r²SCAN run on Ag7PdF4 in P3m1 finished: enthalpy of formation = -0.81 eV/atom
r²SCAN run on orthorhombic PdGe finished: bulk elastic modulus = 137 GPa
r²SCAN+U+rVV10 run on Ag3Co3MnO8 in P2/m finished: computed band gap Eg = 1.26 eV
r²SCAN run on Ba2CaIrO6 in Fm-3m finished: atomic volume = 14.7 Å^3/atom [lab value: volume = 14.63 Å³/atom (298 K, diffraction)]
r²SCAN run on Zr2N2Po in P42/nmc finished: volumetric mass density = 6.86 g/cm³, ΔE vs. competing phases = 42 meV per atom, cohesive energy (E_coh) = 6.15 eV/atom
r²SCAN run on Re3Co in No. 194 finished: magnetic moment per atom = 0.17 μ_B/atom
B3LYP run on PrCu16Zn7AlGe7S32 in No. 8 finished: enthalpy of formation = -0.68 eV/atom
r²SCANh run on Cu16CdGa15Se16S15At in P1 finished: atomic volume = 20.6 Å^3/atom
r²SCAN+rVV10 run on ZnSn2Se5 in No. 2 finished: enthalpy of formation = -0.48 eV/atom
r²SCAN run on TiNi2Si2 in No. 139 finished: shear modulus G = 71 GPa, Young's modulus of elasticity = 188 GPa
r²SCAN run on CaSn2Te3 in P-3m1 finished: volumetric mass density = 5.57 g/cm³, ΔE vs. competing phases = 36 meV per atom, cohesive energy (E_coh) = 3.34 eV/atom
r²SCAN run on RhPt6Ge in No. 121, (112)-oriented surface finished: surface energy γ = 1.68 J/m^2
r²SCAN run on Zr5CuSn3 in No. 193 finished: enthalpy of formation = -0.59 eV/atom
the study of adsorption in HSE06 (starting from r²SCAN's structures) run on TlSrPb2SnV3O12 in No. 2, (001)-oriented surface, slab: large finished: E_ads of OH (HSE06) = 1.34 eV
r²SCAN run on Ca3MgSnTe5 in No. 166 finished: volumetric mass density = 4.78 g/cm³, ΔE vs. competing phases = 38 meV per atom, cohesive energy (E_coh) = 3.64 eV/atom
r²SCANh run on La8GaTa6TcO32 in No. 1 finished: computed band gap Eg = 2.17 eV
r²SCAN run on PbGe12Si11O48 in No. 5, (111)-oriented surface finished: surface energy γ = 0.98 J/m^2
r²SCAN run on KLiBa2B12Se2 in C2221 finished: volumetric mass density = 3.98 g/cm³, cohesive energy (E_coh) = 5.43 eV/atom
GGA-PBEsol run on BaZr4Tc3Bi in No. 129 finished: shear modulus G = 35 GPa, Young's modulus of elasticity = 89 GPa
r²SCAN+rVV10 run on HgZn6BeTe8 in No. 111, (110)-oriented surface finished: surface energy γ = 0.42 J/m^2
r²SCAN run on TiNb3SiS4 in No. 140, (210)-oriented surface finished: surface energy γ = 0.00 J/m^2
r²SCAN+U run on NiAl2SiO6 in No. 146 finished: magnetic moment per atom = 0.00 μ_B/atom
r²SCAN run on Pt4CuAl in No. 10 finished: atomic volume = 14.4 Å^3/atom
r²SCAN+rVV10 run on Rb3Sc3Te2Se4 in No. 164 finished: atomic volume = 29.3 Å^3/atom